Simulation summary

B2 HfRu (space group Pm-3m)
functional: r2SCAN
electron-phonon resistivity at 300 K: 5.5 micro-ohm cm

antifluorite Li2S (space group Fm-3m), sheared by +4.5% between the [110] and [001] axes
functional: GW (G0W0@PBE)
calculated band-gap energy: 4.90 eV

marcasite-type FeSe2, at a pressure of 4 GPa
functional: PBEsol
remark: without LO-TO splitting
highest Γ-point phonon frequency: 342 cm⁻¹

zincblende BeSe
functional: r2SCAN
V/N: 17.3 A^3/atom

rock-salt TaC (space group Fm-3m)
functional: r2SCAN
V/N: 11.1 A^3/atom
experiment: volume 11.04 Å³/atom (diffraction)

delafossite ScCuO2 (space group R-3m)
functional: PBE+U
remark: doubtful
harmonic mean of the directional hole effective masses: 1.528 mₑ

NaCl-type CaSe, at a pressure of 6 GPa
functional: PBEsol
calculated min. direct gap: 2.652 eV
experiment: CaSe (NaCl type, Fm-3m) at ambient pressure: smallest direct gap 4.9 eV (single crystal, 2 K, direct gap at X point)

half-Heusler ZrRuSb
functional: TPSS
near-Fermi-level density of states (DOS, window half-width ≈ 0.2 eV): 1.377 states/eV per atom
Fermi velocity averaged over the Fermi surface: 2.758 10⁵ m/s